| Formula | Space group | Case | Functional | Remark | Result | observed |
|---|---|---|---|---|---|---|
| trigonal GdScO3 | P3m1 | - | DFT-LDA | doubtful | hole conductivity effective mass (directional harmonic mean) 1.023 m0 | - |
| γ-InSe | R3m | (0001) biaxial strain, ε = -0.5% | PBE0@PBE | - | theoretical min. direct gap 1.236 eV | unstrained InSe (rhombohedral, R3m): smallest direct gap = 1.35 eV |
| trigonal GeSc3SbSe7 | P3m1 | - | HSEsol | - | theoretical min. direct gap 1.318 eV | - |
| ZrNb3O8 | P2/m | - | DFT (PBEsol) | - | average DOS within approximately ±0.4 eV of the Fermi level 0.468 states/eV per atom | - |
| monoclinic Cd4HfSnO8 | P2/m | at 7.5 GPa | DFT (r2SCAN) | doubtful | hole conductivity effective mass (directional harmonic mean) 2.041 m0 | - |
| cubic PbTiO3 | - | starting symmetry: Pmmm | GW (G0W0@PBE) | - | theoretical energy gap 2.8 eV | - |
| orthorhombic Ti4CN3 | Pmmm | biaxially strained by -3% in the (010) plane, cell otherwise fixed | GFN1-xTB (tight binding) | - | energy relative to the unstrained structure 31.37 meV atom⁻¹; mean in-plane stress σ∥ (positive = tensile) -19.75 GPa | - |
| TaZrC2 | R-3m | - | DFT (r2SCAN) | - | average DOS within approximately ±0.2 eV of the Fermi level 0.269 states/eV per atom; ⟨vF⟩ 7.691 10⁵ m/s | - |
| elpasolite Cs2LiYCl6 | Fm-3m | +1% uniaxial strain along [110] | GLLB-SC | doubtful | hole conductivity effective mass (directional harmonic mean) 1.886 m0 | - |
| orthorhombic NbZrTi2O8 | Imm2 | - | DFT (PBE) | doubtful | average DOS within approximately ±0.4 eV of the Fermi level 0.340 states/eV per atom; spin polarisation near the Fermi level 46.02 % | - |
| cubic As2O3 | - | - | rev-vdW-DF2 | - | lowest Γ-point phonon frequency excluding acoustic modes (imaginary reported as negative) 80.83 cm^-1 | - |
| rhombohedral Sc3GaO6 | R32 | R32 site ordering, fraction of unlike pairs = 50% | SevenNet-0 (machine-learned potential) | - | mean atomic volume 11 A^3/atom | - |
| trigonal ordered Mg0.5Zn0.5O | P3m1 | (0001) biaxial strain, ε = +0.8% | RPBE | - | energy relative to the unstrained structure 0.950 meV atom⁻¹; mean in-plane stress σ∥ (positive = tensile) 1.514 GPa | - |
| monoclinic PbSe2O5 | P2_1/c | -1% uniaxial strain parallel to [010] | r2SCAN+rVV10 | - | theoretical energy gap 3.6 eV | - |
| BiGaSe2Te | - | freestanding sheet, constrained to the BiSbSe2Te lattice | revTPSS | - | theoretical energy gap 0.0 eV | - |
| NiSi | Pmmn | +3.6% biaxial strain in the (010) plane, other dimensions held | DFT (PBEsol) | without LO-TO splitting | highest-frequency Γ mode without LO–TO splitting 353 cm^-1 | NiSi (Pnma): highest zone-centre phonon = 398 cm⁻¹ (film, Raman scattering at room temperature) |
| tetragonal Sr3TiRuO7 | I4mm | (110) biaxial strain, ε = -3% | DFT (PBEsol) | doubtful | net magnetic moment μ 0.0 Bohr magnetons per atom | - |
| hcp Y | P63/mmc | +1.5% uniaxial strain along [11-20], other dimensions held | DFT-LDA | - | lowest Γ-point phonon frequency excluding acoustic modes (imaginary reported as negative) 87.25 cm^-1 | - |
| tetragonal LiBiSe2 | P4mm | - | PET-OMAD-S+D3(BJ) (machine-learned potential) | - | mean atomic volume 23 A^3/atom | - |
| orthorhombic NaLiMn2S4 | Pmm2 | (001) biaxial strain, ε = +1% | SevenNet-l3i5 (machine-learned potential) | not the ground state | energy relative to the unstrained structure 1.003 meV atom⁻¹; mean in-plane stress σ∥ (positive = tensile) 0.905 GPa | - |
| TiAl | P4/nmm | -0.5% uniaxial strain along [100] | DFT (PBEsol) | - | average DOS within approximately ±0.2 eV of the Fermi level 0.919 states/eV per atom; ⟨vF⟩ 2.671 10⁵ m/s; energy relative to the unstrained structure 0.269 meV atom⁻¹; uniaxial stress (+ tensile, − compressive) -0.867 GPa | - |
| trigonal Sn3STe2 | P-3m1 | -1% uniaxial strain parallel to [0001] | DFT (PBE) | - | energy relative to the unstrained structure 0.436 meV atom⁻¹; uniaxial stress (+ tensile, − compressive) -0.442 GPa | - |
| hexagonal NbZrN2 | P-6m2 | - | WC | - | average DOS within approximately ±0.2 eV of the Fermi level 0.376 states/eV per atom; ⟨vF⟩ 4.332 10⁵ m/s | - |
| tetragonal Al2AsN | P4/mmm | -3% uniaxial strain parallel to [100] | DFT (r2SCAN) | - | mean atomic volume 13 A^3/atom | - |
| orthorhombic Fe7Pt8Ni | Cmmm | - | AM05 | doubtful: it includes the strain energy of another functional's geometry | formation energy per atom -0.2 eV atom⁻¹ | - |
| tetragonal KLiH2S2 | P-4m2 | - | DFT (r2SCAN) | doubtful | hole conductivity effective mass (directional harmonic mean) 1.242 m0 | - |
| trigonal Fe3CoPtNi | P3m1 | - | PET-OMat-S (machine-learned potential) | - | mean atomic volume 12 A^3/atom | - |
| H2TaNbO6 | R3 | - | DFT (PBEsol) | - | mean atomic volume 9 A^3/atom | - |
| rhombohedral LaY | R3m | at 4 GPa | DFT-LDA | - | volumetric mass density 6.671 g/cm^3; ⟨dNN⟩ 3.372 angstrom; smallest separation between any yttrium atom and another atom 3.349 angstrom | - |
| SnSi3O8 | Pmm2 | - | rigid-ion Morse (force field) | - | mean atomic volume 9 A^3/atom | - |
| InTe | - | sheet | DFT-LDA | - | lowest Γ-point phonon frequency excluding acoustic modes (imaginary reported as negative) 31.43 cm^-1 | - |
| HfTi2VSe8 | P2/m | - | r2SCAN+rVV10 | - | net magnetic moment μ 0.1 Bohr magnetons per atom | - |